Calculated properties

Within DFT-r2SCAN, SrLaAg2Ge2 (P-3m1) (remark: without LO-TO splitting) is found to have a highest phonon wavenumber at q = 0 (without LO–TO splitting) of 188 cm^-1. ordered Sn$_{0.5}$Ge$_{0.5}$ (P6$_3$mc) ([0001] axis strained by +1%, remaining dimensions unchanged) was studied in SCAN, where its N(E) within ~0.2 eV of E$_F$ equals 0.031 states/eV per atom, its strain energy equals 1.035 meV/atom and its longitudinal stress in uniaxial tension (+) or compression (−) equals 1.192 GPa. PtNi$_3$Nb$_2$ (C2) was studied in RPA@r2SCAN (remark: doubtful: it includes the strain energy of another functional's geometry), where its E$_{form}$ equals -0.34 eV atom⁻¹. Within DFT-r2SCAN, Co$_{10}$VNb (C2/m) (remark: doubtful) is found to have a mean separation ⟨d⟩ between vanadium and its 12 closest neighbors of 2.540 Å and a mean separation ⟨d⟩ between niobium and its 12 closest neighbors of 2.572 Å. Experimentally, AgAlS2 (I-42d) has a band gap of 3.13 eV (single crystal, room-temperature gap). Within DFT-HSE06, AgAlS2 (P3m1) is found to have a calculated E$_g$ (direct) of 2.949 eV. ScLu$_3$B$_8$ (P6/mmm) ((11$\bar{2}$0) biaxial strain, ε = -1%) was studied in r2SCAN+SOC, where its N(E) within ~0.4 eV of E$_F$ equals 0.259 states/eV per atom, its strain energy equals 3.331 meV/atom and its average in-plane normal stress (+ tensile, − compressive) equals -5.002 GPa. Within r2SCAN+D3(BJ), SnZrHfS$_6$ (P312) is found to have a conduction-band effective mass of 0.54 m0. Within PET-OMat-S (machine-learned potential), CoIrAg (I4mm) is found to have a lowest zone-center optical phonon frequency (negative if imaginary) of 93.26 cm^-1. BaSrTiSe4 (P21/m) was studied in evGW0@r2SCAN, where its calculated band gap E$_g$ equals 3.44 eV. ordered Mg$_{0.5}$Cd$_{0.5}$GeP$_2$ (I$\bar{4}$) was studied in PET-OMat-S (machine-learned potential) (remark: without LO-TO splitting), where its highest phonon wavenumber at q = 0 (without LO–TO splitting) equals 365 cm^-1. Within DFT-r2SCAN, ordered In$_{0.5}$Ga$_{0.5}$P (Cmmm) is found to have a low-frequency dielectric constant of 11.3. Sn$_2$Mg$_3$Se$_5$ (R$\bar{3}$m) was studied in DFT-PBEsol, where its hole effective mass (harmonic mean over directions) equals 0.266 m0.